DFT results

At the PET-OMat-S (machine-learned potential) level, Zr2AuAl3 [#166] shows a lowest optical phonon at the zone centre (negative if imaginary) of 93.24 cm⁻¹.
At the GGA-PBEsol level, Hf3TiBi2As2 [P3m1] shows a lowest optical phonon at the zone centre (negative if imaginary) of 68.18 cm⁻¹.
At the r²SCAN level, Al6VCrMn8 [#139] (remark: doubtful) shows a lowest optical phonon at the zone centre (negative if imaginary) of 93.58 cm⁻¹.
At the MACE-MPA-0 (machine-learned potential) level, ordered Mo0.5W0.5Si2 [#129] shows a lowest optical phonon at the zone centre (negative if imaginary) of 88.38 cm⁻¹.
At the PET-OMAD-S (machine-learned potential) level, CsCuAs [C2/m] shows a lowest optical phonon at the zone centre (negative if imaginary) of 34.69 cm⁻¹.
At the PET-OMat-S (machine-learned potential) level, SnZnSSe [#59] shows a lowest optical phonon at the zone centre (negative if imaginary) of -103.3 cm⁻¹.
According to SevenNet-l3i5 (machine-learned potential), Au7Ag2 [P-31m] has a lowest optical phonon at the zone centre (negative if imaginary) of 36.25 cm⁻¹.
According to HSE, PtRhNiAl3 [#99] has a lowest optical phonon at the zone centre (negative if imaginary) of 79.68 cm⁻¹.
At the r²SCAN level, CsSrH3 [#221] (+1% uniaxial strain along [001]) shows a lowest optical phonon at the zone centre (negative if imaginary) of 66.93 cm⁻¹.
According to EAM (force field), Co3Au7 [#12] has a lowest optical phonon at the zone centre (negative if imaginary) of 42.38 cm⁻¹.
According to MACE-MPA-0 (machine-learned potential), FeSn4 [#124] has a lowest optical phonon at the zone centre (negative if imaginary) of 15.27 cm⁻¹.
At the GGA-PBEsol level, CdV2O6 [#38] shows a lowest optical phonon at the zone centre (negative if imaginary) of 43.05 cm⁻¹, a mean electronic relative permittivity of 3.778 and a long-wavelength refractive index (mean over directions) of 1.944.
According to PET-OMat-S (machine-learned potential), InAsS4 [#82] has a lowest optical phonon at the zone centre (negative if imaginary) of 56.33 cm⁻¹.
According to r²SCAN+D3(BJ), C22H14N2 [#14] (at 3 GPa) has a lowest optical phonon at the zone centre (negative if imaginary) of 54.57 cm⁻¹.
At the PET-OMat-S (machine-learned potential) level, GeV2C2Sn [#119] shows a lowest optical phonon at the zone centre (negative if imaginary) of -36.28 cm⁻¹.
At the SG4 level, Ti3Ge [#223] shows a lowest optical phonon at the zone centre (negative if imaginary) of 136.4 cm⁻¹.
At the MACE-MPA-0 (machine-learned potential) level, HfZr7 [Immm] shows a lowest optical phonon at the zone centre (negative if imaginary) of 58.62 cm⁻¹.
At the GGA-PBEsol level, scheelite-type NaO4I (+1% biaxial strain in the (001) plane, other dimensions held) shows a lowest optical phonon at the zone centre (negative if imaginary) of 86.89 cm⁻¹, a mean electronic relative permittivity of 3.294 and a long-wavelength refractive index (mean over directions) of 1.815. Experimentally, unstrained NaO4I (I41/a) has a refractive index of 1.705 (powder, at 589 nm, in the basal plane, grain immersion in white light).
According to MACE-MPA-0 (machine-learned potential), Ga5P2As2Sb [#5] has a lowest optical phonon at the zone centre (negative if imaginary) of 83.27 cm⁻¹.
According to PET-OMAD-S (machine-learned potential), KHfS2 [#166] has a lowest optical phonon at the zone centre (negative if imaginary) of 113.5 cm⁻¹.
At the DFT-LDA level, AuNiP [#129] shows a lowest optical phonon at the zone centre (negative if imaginary) of 54.64 cm⁻¹.
At the PET-OMat-S (machine-learned potential) level, FePdNi [#40] shows a lowest optical phonon at the zone centre (negative if imaginary) of 85.45 cm⁻¹.
According to PET-OMat-S (machine-learned potential), TiCoNiZn [#216] has a lowest optical phonon at the zone centre (negative if imaginary) of 184.8 cm⁻¹.
At the PET-OMAD-S (machine-learned potential) level, Y2Cu4As5 [#139] shows a lowest optical phonon at the zone centre (negative if imaginary) of 50.19 cm⁻¹.